Task: estimate the r2SCAN, of the electrons alone, at long wavelengths result for K2HgO2 (I4/mmm).
Answer: n_max − n_min 0.210 and index of refraction 1.738

Q: What does r2SCAN+D4 give for MoO₆W (P4mm)?
A: The electron DOS mass is 0.89 m_0, the smallest splitting between the lowest and next conduction bands near the conduction band minimum is 0.75 eV, the smallest principal value of the conduction-band effective mass tensor is 0.16 m_0, the vertical energy gap from the conduction band edge to the next band up is 0.76 eV, the hole density-of-states effective mass is 3.42 m_0 and the smallest separation ΔE_min to the next band for near-edge hole states is 0.07 eV.

Task: estimate the G0W0@r2SCAN (with r2SCAN's spin-orbit coupling added) result for LaNO₂Zr (Pnma).
Answer: theoretical direct QP gap (G₀W₀+SOC) 3.05 eV and smallest vertical gap minus band gap by single-shot GW including spin-orbit effects 0.00 eV

Q: What does DFT-HSE06 give for CuMgNaTe₂ (P3m1)?
A: The theoretical smallest valence-to-conduction band separation at the same k-point is 1.97 eV.

Task: estimate the DFT-r2SCAN result for LiNa₂S₄V (I4̄2m).
Answer: magnetic moment per atom 0.00 μ_B/atom

Task: estimate the DFT-PBEsol result for GeNb₃Se₃ (P6₃/m).
Answer: crystallographic density D_x 6.53 g cm⁻³ and total DOS at the Fermi energy 0.37 per eV per atom

Q: What does r2SCAN+rVV10 give for BNaO₇P₂ (Pcca)?
A: The average volume per atom is 13.7 Å^3/atom.

Task: estimate the r2SCAN+rVV10 result for ClCsI₂ (Pnma).
Answer: average volume per atom 40.6 Å^3/atom

Q: What does DFT-r2SCAN give for B₂IrMg₂ (Immm)?
A: The crystallographic density D_x is 7.23 g cm⁻³, the energy relative to the most stable decomposition products is 111 meV per atom, the atomisation energy per atom is 4.86 eV atom⁻¹ and the total DOS at the Fermi energy is 0.32 per eV per atom.

Task: estimate the DFT-r2SCAN result for C₆KPtSb₂ (P3m1).
Answer: crystallographic density D_x 5.16 g cm⁻³, energy relative to the most stable decomposition products 54 meV per atom, atomisation energy per atom 5.90 eV atom⁻¹ and total DOS at the Fermi energy 0.21 per eV per atom

Q: What does r2SCAN+rVV10 give for BeLa₂Si₅ (Amm2)?
A: The crystallographic density D_x is 4.67 g cm⁻³, the energy relative to the most stable decomposition products is 163 meV per atom, the atomisation energy per atom is 4.96 eV atom⁻¹ and the total DOS at the Fermi energy is 0.45 per eV per atom.

Task: estimate the r2SCAN+rVV10 result for CsCu₂InTe₃ (Ama2).
Answer: formation energy per atom -0.46 eV atom⁻¹

Task: estimate the DFT-r2SCAN result for AuS₂Y (P4̄2₁m).
Answer: CBM effective mass 0.34 m_0

Q: What does r2SCAN+rVV10 give for AgCaI (P3̄m1)?
A: The magnetic moment per atom is 0.00 μ_B/atom.

Task: estimate the r2SCAN with spin-orbit coupling result for Bi₂IInSe₄ (R3m).
Answer: VBM spin splitting (r2SCAN) 110 meV, CBM spin splitting (r2SCAN) 371 meV, Rashba parameter at the conduction band minimum (r2SCAN) 2.59 eV Å, fraction of the CBM spin texture along a single axis (r2SCAN) 50 % and overall weight of one spin axis in the CB-edge spin texture with the r2SCAN meta-GGA 50 %

Q: What does DFT-PBEsol give for Ac2Hg2TlGa5 (P-4m2)?
A: The theoretical band gap is 0.00 eV.

Q: What does Boltzmann equation in PET-MAD, on a structure that the potential relaxed and DFT didn't give for geikielite (magnesium titanium trioxide) (R3̄) (temperature: 300, grain: 20)?
A: The average κ_L at room temperature (MLIP, BTE) is 12.43 W/m·K, the lattice thermal conductivity along the most conductive direction at room temperature from the Boltzmann transport equation with a machine-learned potential is 12.44 W/m·K, the lowest directional lattice thermal conductivity at room temperature from the Boltzmann transport equation with a machine-learning interatomic potential is 12.43 W/m·K, the max-to-min anisotropy ratio of the phonon thermal conductivity at room temperature from BTE calculations with a machine-learned force field is 1.00, the κ_L,avg (300 K, isotopically pure, BTE, MLIP) is 12.58 W/m·K and the average fractional linewidth Γ/ω at room temperature from the phonon BTE with an ML potential is 1.8 %.
As measured, MgTiO3 (R-3) has a thermal conductivity of 7.53 W/(m K) (commercial dielectric ceramic grade).

Task: estimate the DFT-r2SCAN result for LiNiAs (Pnma).
Answer: mean absorption cross section per unit volume of a small sphere in water at wavelengths from 700 to 1350 nm 5.5 μm² per μm³ and mean absorption cross section per unit volume of a small sphere in water at wavelengths from 400 to 700 nm 28.9 μm² per μm³

Task: estimate the optB86b-vdW result for Cl₆I₂Sn (I4/m).
Answer: average volume per atom 32.1 Å^3/atom

Task: estimate the DFT-r2SCAN result for GaLiS₂Zn (R3m).
Answer: average volume per atom 18.5 Å^3/atom

Q: What does DFT-HSE06 give for Cs₂F₂H₄Zr (I4/mmm)?
A: The theoretical smallest valence-to-conduction band separation at the same k-point is 3.08 eV.

Task: estimate the r2SCAN+rVV10 result for Cl₆Cs₂GaSb (Fm3̄m).
Answer: CBM effective mass 0.35 m_0

Task: estimate the evGW0 result for chalcopyrite magnesium silicon nitride.
Answer: theoretical band gap 5.70 eV
In experiments on MgSiN2 (wurtzite-type superstructure, orthorhombic, Pna21), the band gap is 5.6 eV (powder, X-ray absorption and emission spectroscopy).

Task: estimate the DFT-PBEsol result for CaMg₂Pt₂ (I4/mmm).
Answer: phonon-limited electrical resistivity at room temperature in the lowest-resistivity direction 4.56 μΩ·cm, ratio of the largest to the smallest principal resistivity 3.11 and 300 K nanowire resistivity for a square cross section 8 nm on a side 10.0 μΩ·cm

Q: What does DFT-PBEsol give for MgMoN₄Sr₂ (Pnma)?
A: The average volume per atom is 14.9 Å^3/atom.

Q: What does DFT-PBE give for BePt₂Zn (P4/mmm)?
A: The magnetic moment per atom is 0.00 μ_B/atom.

Q: What does DFT-r2SCAN give for AlKS₂ (I4̄2d)?
A: The formation energy per atom is -1.48 eV atom⁻¹.

Q: What does isotropic Eliashberg theory in PBEsol give for CaLa₅Sn₂ (I4/mmm)?
A: The superconducting transition temperature from isotropic Eliashberg theory is 3.5 K.

Q: What does r2SCAN+rVV10 give for FeGaLi₂Te₄ (P4̄m2)?
A: The vertical energy spacing from the valence band edge to the next band below is 0.20 eV, the smallest splitting between the lowest and next conduction bands near the conduction band minimum is 0.16 eV and the smallest separation ΔE_min to the next band for near-edge hole states is 0.00 eV.

Task: estimate the DFT-r2SCAN result for monoclinic samarium dititanate.
Answer: static k value 32.3

Q: What does r2SCAN+rVV10 give for Na3LuF6 (Cm)?
A: The magnetic moment per atom is 0.00 μ_B/atom.

Task: estimate the DFT-r2SCAN result for P₄SiTh (P2₁).
Answer: average volume per atom 20.1 Å^3/atom